DFT results

formula; symmetry; system; lab value; functional; remark; result
tetragonal CrRh4NiZn2; P4/mmm; -; -; DFT (PBEsol); -; calculated E_gap 0.00 eV
monoclinic Pd3Cu7; C2/m; uniaxial [001] strain of -1.2%; -; MEAM (force field); -; volume per atom 12.1 A^3/atom
orthorhombic Co2Ni3Cu2Al7; Amm2; -; -; MACE-MPA-0 (machine-learned potential); -; lowest optical-branch frequency at the BZ center (negative for an imaginary mode) 39.37 cm-1
LuPd3B; Pm-3m; -; -; AM05; -; density of states within about 0.2 eV of the Fermi energy 0.571 states/eV per atom
rhombohedral Hg2CrAl3O8; R-3m; -; -; r2SCAN meta-GGA; -; "density ρ 7.122 g/cm^3; average nearest-neighbor distance 1.970 Å; lattice parameter a 5.943 Å; lattice parameter c 15.14 Å; average of the 4 shortest interatomic distances from the Hg site 2.177 Å"
B2 TiCo; Pm-3m; -; bulk modulus 154 GPa; r2SCAN meta-GGA; -; bulk modulus 161 GPa
tetragonal TaMo2B2; P4/mbm; biaxially strained by +2.4% in the (001) plane, cell otherwise fixed; -; HSE06 hybrid DFT; -; calculated E_gap 0.00 eV
cubic In2Pb; Fm-3m; -; -; DFT (PBEsol); -; mean magnitude of the group velocity on the Fermi surface 7.735 10⁵ m/s
rock-salt InAs; Fm-3m; -; -; DFT (PBEsol); -; "density of states within about 0.2 eV of the Fermi energy 0.559 states/eV per atom; mean magnitude of the group velocity on the Fermi surface 8.692 10⁵ m/s"
cubic MgZr3P; Pm-3m; -; -; DFT (PBEsol); -; bulk modulus 101 GPa
monoclinic NaBiHf2O6; C2/m; -; -; MACE-MPA-0 (machine-learned potential); -; "G_VRH 32.18 GPa; E_VRH 82.93 GPa; Poisson's ratio ν_H in the Hill approximation 0.288; v_L (polycrystal) 4.093 km/s; polycrystalline transverse sound velocity 2.232 km/s; Debye temperature from elastic wave velocities 284.9 K"
Zn2PN3; Cmc21; -1.2% uniaxial strain along [100]; -; HSE06 hybrid DFT; -; volume per atom 10.4 A^3/atom
NbRhCo4; F-43m; spins parallel; -; r2SCAN meta-GGA; -; net spin moment 1.18 μB per atom
CO2 phase III; -; -; -; r2SCAN+D3(BJ); -; formation enthalpy -1.40 eV per atom
SrMn2Te3; P-3m1; -; -; mTASK; not the ground state; net spin moment 1.67 μB per atom
LaAuO3; Ama2; -; LaAuO3 (Pbcm): volume 15.02 Å³/atom (diffraction); SevenNet-l3i5 (machine-learned potential); -; volume per atom 15.5 A^3/atom
Sc2Zr2Se3S3; Pm; -; -; MACE-MPA-0 (machine-learned potential); -; bulk modulus 35 GPa
orthorhombic SrCr2NiF8; Cmmm; -; -; r2SCAN meta-GGA; -; net spin moment 0.75 μB per atom
orthorhombic PtRu5Al6; Cmmm; -; -; r2SCAN meta-GGA; -; volume per atom 13.3 A^3/atom
tetragonal BeMg4Se5; I-4; -; -; PET-OMAD-S (machine-learned potential); -; "G_VRH 18.32 GPa; E_VRH 49.00 GPa; single-crystal elastic constant C11 70.12 GPa; single-crystal elastic constant C12 37.47 GPa; single-crystal elastic constant C13 42.82 GPa; single-crystal elastic constant C33 66.75 GPa"
tetragonal Sc2FeSn4Ge2; I4/mmm; -; -; GAM; -; volume per atom 21.6 A^3/atom
monoclinic TiSb3P; Pm; uniaxial [010] strain of +2%; -; r2SCAN+SOC; -; density of states within about 0.2 eV of the Fermi energy 0.623 states/eV per atom
cubic Ca2AlSbO6; Fm-3m; -; -; DFT-LDA; doubtful: it includes the strain energy of another functional's geometry; formation enthalpy -2.84 eV per atom
IrNi6; R-3m; -; -; SevenNet-l3i5 (machine-learned potential); -; volume per atom 11.6 A^3/atom
orthorhombic CdHgSeTe; Pmm2; ε_biax = +1% in the (010) plane; -; DFT (PBEsol); -; volume per atom 31.8 A^3/atom
rhombohedral Sc8SnP6; R-3; 1.5 GPa; -; HSE06 hybrid DFT; -; volume per atom 21.2 A^3/atom
rhombohedral BaSnO3; R-3; -; BaSnO3 (Pm-3m): volume 13.87 Å³/atom (diffraction); AM05; -; volume per atom 16.5 A^3/atom
hexagonal Hf3Zr3CoBi2; P-62m; ε_biax = -1% in the (0001) plane; -; DFT (PBEsol); -; volume per atom 20.8 A^3/atom
La4PtPS2; P2/m; -; -; r2SCAN meta-GGA; -; "lattice parameter a 7.350 Å; b-axis length 4.200 Å; lattice parameter c 7.361 Å; density ρ 6.535 g/cm^3; average nearest-neighbor distance 2.984 Å; angle β between the conventional lattice vectors a and c 109.0 °"
monoclinic ZrTaAg8; C2/m; -; -; r2SCAN meta-GGA; -; formation enthalpy 0.12 eV per atom
tetragonal HfCo4Ge6; I-42m; uniaxial [110] strain of +0.5%; -; MACE-MPA-0 (machine-learned potential); -; "strain energy 0.126 meV atom⁻¹; uniaxial normal stress (compression negative) 0.582 GPa"
orthorhombic PtCoNi2Al4; Amm2; -; -; r2SCAN meta-GGA; -; formation enthalpy -0.74 eV per atom